When Ag2BaSiTe4 (No. 23) is calculated with DFT-r2SCAN, the volume is 32.6 Å³/atom. When Tl3SbS3 (No. 160) is calculated with DFT-r2SCAN, the volume is 29.0 Å³/atom. We ran r2SCAN+U on Ti7O10 (No. 8) and found that its volume is 10.6 Å³/atom. We ran DFT-r2SCAN on Sr2La2CoN4 (No. 139) and found that its volume is 18.5 Å³/atom. When NaCrTe2 (No. 164) is calculated with DFT-PBE, the volume is 26.6 Å³/atom. We ran r2SCAN+D4 on Cd3Te2Cl2 (I213) and found that its volume is 29.0 Å³/atom. When Sr2BC2N2(CN) (No. 11) is calculated with DFT-r2SCAN, the volume is 16.3 Å³/atom. We ran r2SCAN+rVV10 on Th2MgC2Cl2 (No. 166) and found that its volume is 21.4 Å³/atom. We ran r2SCAN+U on CsYFe2O8 (No. 164) and found that its volume is 19.4 Å³/atom. When CaFeC2 (No. 38) is calculated with DFT-r2SCAN, the volume is 13.1 Å³/atom. When CsNiO2 (No. 15) is calculated with r2SCAN+U, the volume is 22.1 Å³/atom. We ran r2SCAN+U on V2OBr2 (Fddd) and found that its volume is 18.8 Å³/atom. When CsRbSn2I6 (Fm-3m) is calculated with r2SCAN+rVV10, the volume is 46.5 Å³/atom. When NbAu5Ga2 (Pmc21) (no spin) is calculated with DFT-r2SCAN, the volume is 17.4 Å³/atom. We ran DFT-r2SCAN on LuHfTaO6 (No. 9) and found that its volume is 11.7 Å³/atom. When LiFe2F6 (No. 5) is calculated with r2SCAN+U, the volume is 10.8 Å³/atom. As measured, LiFe2F6 (P42nm) has a volume of 11.34 Å³/atom (diffraction). When MgMnF6 (No. 148) is calculated with r2SCAN+U, the volume is 11.7 Å³/atom. When Rb2GeBr6 (No. 225) is calculated with HSEsol, the volume is 31.7 Å³/atom. When In2Ga3P3S3 (No. 25) is calculated with DFT-r2SCAN, the volume is 23.2 Å³/atom. We ran DFT-HSE06 on double perovskite Sr2FeIrO6 (C2/m) and found that its volume is 12.1 Å³/atom. When LaRhSiH (P4/nmm) is calculated with DFT-r2SCAN, the volume is 16.9 Å³/atom. We ran DFT-r2SCAN on TiTa3B2N2 (Pmmn) and found that its volume is 10.7 Å³/atom. When KMo3Te3 (No. 176) is calculated with r2SCAN+rVV10, the volume is 26.4 Å³/atom. When SmMgScO4 (No. 62) is calculated with DFT-r2SCAN, the volume is 11.7 Å³/atom. We ran DFT-r2SCAN on KNa2BiF6 (Pmn21) and found that its volume is 13.7 Å³/atom. We ran r2SCANh on TiO2(H) and found that its volume is 12.7 Å³/atom. As measured, TiO2 (P42/mnm) has a volume of 10.40 Å³/atom (diffraction). We ran DFT-r2SCAN on KTm(SO4)2 (No. 12) and found that its volume is 15.7 Å³/atom. When K3FeF6 (No. 87) is calculated with r2SCAN+U, the volume is 16.4 Å³/atom. We ran HSE06+D3 on LaBiS3 (No. 62) and found that its volume is 23.1 Å³/atom. We ran DFT-r2SCAN on cubic Ba2BiTaO6 (No. 225) and found that its volume is 15.9 Å³/atom. When AgHgF3 (No. 161) is calculated with DFT-r2SCAN, the volume is 14.6 Å³/atom. When BaPb(CN2)2 (No. 166) is calculated with DFT-r2SCAN, the volume is 18.9 Å³/atom.